Simulation summary

PtSSe5Sn2 (space group #156), at 2 GPa / r2SCAN+rVV10 (remark: without LO-TO splitting) / highest zone-center phonon frequency 313 cm⁻¹
CO2 (space group P42/mnm), at 6 GPa / DFT (LDA) (remark: without LO-TO splitting) / highest zone-center phonon frequency 2398 cm⁻¹ [measured: CO2 (alpha-CO2 (cubic), Pa-3): highest zone-centre phonon = 2344 cm⁻¹ (film, 65 K, infrared transmission spectroscopy)]
AsAuSr2 (space group #160) / PET-MAD-S 1.6 (machine-learned potential) (remark: without LO-TO splitting) / highest zone-center phonon frequency 159 cm⁻¹
Fe2O5 (space group #12) / PET-OMat-S (machine-learned potential) (remark: not the ground state; without LO-TO splitting) / highest zone-center phonon frequency 578 cm⁻¹
ordered Mg0.2Zn0.8Se0.6Te0.4 (space group #160), +2% biaxial strain in the (0001) plane / DFT (r2SCAN) (remark: without LO-TO splitting) / highest zone-center phonon frequency 303 cm⁻¹
CsGe2KPd (space group #187), +2% biaxial strain in the (10-10) plane / DFT (PBEsol) (remark: without LO-TO splitting) / highest zone-center phonon frequency 360 cm⁻¹
IrCu2 (space group P-3m1) / hybrid DFT (HSE06) (remark: without LO-TO splitting) / highest zone-center phonon frequency 237 cm⁻¹
LaLuO8V2 (space group #119), +1% biaxial strain in the (001) plane / DFT (r2SCAN) (remark: without LO-TO splitting) / highest zone-center phonon frequency 903 cm⁻¹
Mg5SeZn (space group #123) / SevenNet-l3i5 (machine-learned potential) (remark: without LO-TO splitting) / highest zone-center phonon frequency 274 cm⁻¹
InLi3 (space group #225), at 3 GPa / BEEF-vdW (remark: doubtful: the result may have an error that comes from the set-up or the analysis; without LO-TO splitting) / highest zone-center phonon frequency 467 cm⁻¹
Li2LaBiTe4 (space group P2/m), on the lattice of Li2YBiTe4 / DFT (r2SCAN) (remark: without LO-TO splitting) / highest zone-center phonon frequency 216 cm⁻¹
AlSnZnZr (space group #47) / DFT (PBEsol) (remark: without LO-TO splitting) / highest zone-center phonon frequency 303 cm⁻¹
BaPdSi2Sn (space group #107) / DFT (r2SCAN) (remark: without LO-TO splitting) / highest zone-center phonon frequency 279 cm⁻¹
lithium hexafluorotantalate (LiTaF6) (space group #225) / r2SCAN+D3(BJ)-ATM (remark: without LO-TO splitting) / highest zone-center phonon frequency 718 cm⁻¹
C54 titanium digermanide, +1% biaxial strain in the (100) plane / DFT (LDA) (remark: without LO-TO splitting) / highest zone-center phonon frequency 308 cm⁻¹
CdO6SeSn (space group #149) / DFT (r2SCAN) (remark: without LO-TO splitting) / highest zone-center phonon frequency 676 cm⁻¹
Pd3Pt (space group #221), on the lattice of PtNi3 / DFT (LDA) (remark: without LO-TO splitting) / highest zone-center phonon frequency 383 cm⁻¹
CuMo3 (space group #71) / DFT (PBEsol) (remark: without LO-TO splitting) / highest zone-center phonon frequency 255 cm⁻¹
purple plague (AuAl2), -0.5% biaxial strain in the (111) plane / DFT (r2SCAN) (remark: without LO-TO splitting) / highest zone-center phonon frequency 266 cm⁻¹
β-tin (space group #141), +0.5% uniaxial strain along [100] / DFT (r2SCAN) (remark: without LO-TO splitting) / highest zone-center phonon frequency 126 cm⁻¹ [measured: unstrained Sn (beta-Sn, body-centred tetragonal, I41/amd): highest zone-centre phonon = 125.1 cm⁻¹ (300 K, Raman scattering)]
ordered Al1.5In0.5S3 (space group #8) / r2SCAN+D4 (remark: without LO-TO splitting) / highest zone-center phonon frequency 525 cm⁻¹
WF5 (space group C2/c), +2.4% biaxial strain in the (001) plane / optB88-vdW (remark: without LO-TO splitting) / highest zone-center phonon frequency 703 cm⁻¹ [measured: unstrained WF5 (C2/m): highest zone-centre phonon = 751 cm⁻¹ (powder, 295 K, ATR infrared spectroscopy)]
HfMgO6Y2 (space group #148) / HSEsol (remark: without LO-TO splitting) / highest zone-center phonon frequency 712 cm⁻¹
IrRbS2 (space group #166) / DFT (PBEsol) (remark: without LO-TO splitting) / highest zone-center phonon frequency 342 cm⁻¹